Simulation summary

Within r²SCAN, ZrGeSiN4 [Imma] is found to have an atomic volume of 11 Å³/atom.
CdO [Fm-3m] (-0.8% biaxial strain in the (001) plane) was studied in LDA, where its atomic volume equals 12 Å³/atom. As measured, unstrained CdO (Fm-3m) has a volume of 12.95 Å³/atom (diffraction).
MoCr3Al2C2 [P3m1] was studied in SevenNet-l3i5 (machine-learned potential), where its atomic volume equals 12 Å³/atom.
tetragonal WTa₂HfO₁₀ [P4, No. 75] (at 10 GPa) was studied in PET-OMAD-S+D3(BJ) (machine-learned potential), where its atomic volume equals 12 Å³/atom.
tetragonal MnGe₂ [I4/mcm, No. 140] was studied in MACE-MPA-0 (machine-learned potential), where its atomic volume equals 15 Å³/atom.
monoclinic MnCuBaSe₃ [P2₁/m, No. 11] was studied in GGA-PBEsol, where its atomic volume equals 23 Å³/atom.
cubic SnCuPtSc [F4̄3m, No. 216] was studied in r²SCAN, where its atomic volume equals 17 Å³/atom.
Within r²SCAN, tetragonal strontium zinc tungstate [I4/m, No. 87] is found to have an atomic volume of 13 Å³/atom. In the lab, Sr2ZnWO6 (Fm-3m) shows a volume of 12.59 Å³/atom (diffraction).
Within GGA-PBEsol, tetragonal Fe₃Mn [P4/mmm, No. 123] is found to have an atomic volume of 11 Å³/atom.
triclinic C₆H₁₁NSe₅ [P1, No. 1] (at 2 GPa) was studied in rVV10, where its atomic volume equals 12 Å³/atom.
Within r²SCAN+SOC, tetragonal Mo₃Ta₂ [I4/mmm, No. 139] is found to have an atomic volume of 16 Å³/atom.
Within PET-MAD-S 1.6 (machine-learned potential), tetragonal Al₂In₂CaSrTe₈ [P422, No. 89] is found to have an atomic volume of 35 Å³/atom.